CsZn4N2As [P4/mmm] / DFT (PBEsol) / bulk modulus B0 58 GPa
chalcopyrite zinc tin arsenide / r2SCAN meta-GGA / V/N 25.3 Å^3/atom [measured: volume = 25.04 Å³/atom (diffraction)]
CdMn3Se2Te2 [R3m], at 1.5 GPa / DFT-LDA (remark: not the ground state) / magnetic moment 1.83 μB/atom
CH3N3O2Se [P-1], at 4 GPa / HSE06+D3(BJ) / calculated energy gap 4.88 eV